Calculated properties

Q: What does r2SCAN give for Be2AsN3 in Cmc21?
A: The volume is 8.6 Å³ per atom.

Task: estimate the PBEsol result for Cd3PdPt2LaCa2 in Amm2.
Answer: bulk modulus 79 GPa

Task: estimate the evGW@r2SCAN result for Ge2Sn3ZnO6 in P4mm (at a pressure of 1 GPa).
Answer: computed smallest direct gap 1.885 eV

Task: estimate the OFR2 result for FeMnGe in P63/mmc (at a pressure of 6 GPa).
Answer: density of states within about 0.2 eV of the Fermi level 0.593 states/eV per atom, spin polarisation near the Fermi level -2.78 % and largest spin moment on one atom 2.422 μB

Q: What does evGW@r2SCAN give for Si3ZrO8 in P-42m?
A: The computed band gap is 6.59 eV.

Task: estimate the r2SCAN+rVV10 result for ZrGeTe4 in Cmc21 (at a pressure of 1.5 GPa).
Answer: lattice constant a 3.978 Å, lattice constant b 15.74 Å, lattice constant c 10.98 Å, density 6.515 g/cm³ and mean distance to the nearest neighbour 2.727 Å
In the lab, ZrGeTe4 (orthorhombic layered, Cmc21) shows a = 3.986, b = 15.95, c = 11.021 Å (single crystal XRD, on the paper's own axes).

Task: estimate the rVV10 result for C20H16Br2 in P-1 (under biaxial strain of -1.6% in the (001) plane).
Answer: energy relative to the unstrained cell 0.395 meV/atom and mean in-plane stress, positive in tension -0.401 GPa

Q: What does PBEsol give for Nb2VCr in P4/mmm (on the lattice of Nb2VMo)?
A: The density of states within about 0.2 eV of the Fermi level is 1.499 states/eV per atom and the mean Fermi velocity is 3.779 10⁵ m/s.